alpha-titanium / GFN1-xTB (tight binding) / V/N: 18 Å³/atom [expt.: volume = 17.64 Å³/atom (diffraction)]
AlYLaZn in #216 / AM05 / V/N: 24 Å³/atom
SrCa2F6 in P-31m / vdW-DF3-opt2 / E_f: -4.0 eV per atom
rock salt gallium mononitride in #225, (111) plane strained biaxially by -2% / LDA / V/N: 9 Å³/atom [expt.: unstrained GaN (P63mc): volume = 11.52 Å³/atom (diffraction)]
Ta2CN in #156, (0001) plane strained biaxially by -1% / r2SCAN+rVV10 / V/N: 13 Å³/atom
Y3Co2Ga in P4/mmm, -0.75% biaxial strain in the (001) plane / HSE06 (remark: doubtful) / net magnetic moment μ: 0.2 μ_B/atom
CsNaCdO2 in C2/m / HSE06 / theoretical minimum direct energy gap: 2.690 eV
CaRaBaTeO6 in #216 / r2SCAN / static εr: 16
iron monoboride (FeB) in #63, strained +6.75% in shear between [100] and [001] / CHGNet 0.3.0 (machine-learned potential) / lowest zone-center optical phonon frequency (negative if imaginary): 147.5 cm^-1
B3N2As in P3m1 / r2SCAN / e-ph resistivity at 300 K (I ∥ ab): 22.52 uOhm cm / 300 K lattice-scattering resistivity along c: 41.68 uOhm cm / total EPC strength λ: 0.305 / mean free path of electrons at 300 K: 14.01 nm
NiIrSrP2 in #119, using the CaIrNiP2 cell parameters / LDA / density of states within about 0.2 eV of the Fermi energy: 0.634 states/eV per atom
RhLa2Te in #166 / HSE06 / V/N: 30 Å³/atom
H2Mg2O3 in P-3m1 / RPA@r2SCAN / E_f: -2.2 eV per atom
vacancy-ordered double perovskite rubidium hexachlorostannate(IV), +1% uniaxial deformation along [001] / PBEsol / theoretical minimum direct energy gap: 2.417 eV [expt.: unstrained Rb2SnCl6 (Fm-3m): optical gap = 4.42 eV (powder, diffuse reflectance)]
Rb2NaRhBr6 in P-3m1 / optB88-vdW / hole effective mass (harmonic mean over directions): 3.034 m0
monoclinic BiBa2SbO6, +3% uniaxial deformation along [100] / PBEsol / static εr: 35
Zn3MgNi6W2 in #107 / MS-B86bl / V/N: 12 Å³/atom
CsKRb2Te2 in P-3m1 / LDA / CBM effective mass: 0.21 m0
SnCd2SiP4 in #82, +2.4% (110) biaxial strain, out-of-plane dimension fixed / PET-OMat-S (machine-learned potential) / ΔE vs. the undeformed cell: 12.19 meV per atom / avg. in-plane stress (+ = tension): 3.223 GPa
L12 CrPd3 in Pm-3m / optB86b-vdW / V/N: 15 Å³/atom
SrGe2Br5Cl in #8 / MS1 (remark: doubtful: it includes the strain energy of another functional's geometry) / E_f: -1.2 eV per atom
Mo5Ta2Ti in #139 / WC (remark: doubtful: it includes the strain energy of another functional's geometry) / E_f: -0.1 eV per atom
Sn5GeSi3C3 in #8 / PBEsol (remark: doubtful: it relaxed to a cell whose proportions differ from the given one's by over 8%) / V/N: 20 Å³/atom
AlZn2Y in #166, using the YPd2Al cell parameters / HSE06 / theoretical E_gap: 0.0 eV